Simulation summary

| crystal | symmetry | case | method | remark | maximum zone-center phonon frequency (no LO-TO splitting) [cm^-1] | expt. |
|---|---|---|---|---|---|---|
| TaNb2Mo2Rh | I4mm, tetragonal | P = 8 GPa | GGA-PBEsol | without LO-TO splitting | 270 | - |
| MgCdZnS3 | R3m, rhombohedral | -2% axial strain in the [11-20] direction | GGA-PBEsol | without LO-TO splitting | 364 | - |
| HfTa2Al4 | I4/mmm, tetragonal | - | SevenNet-0 (machine-learned potential) | without LO-TO splitting | 373 | - |
| ScSbNi2O6 | R3 | -1.5% biaxial strain in the (11-20) plane, other dimensions held | GGA-PBEsol | not the ground state; without LO-TO splitting | 689 | unstrained ScSbNi2O6 (R3): highest zone-centre phonon = 723 cm⁻¹ (polycrystal, unpolarised Raman) |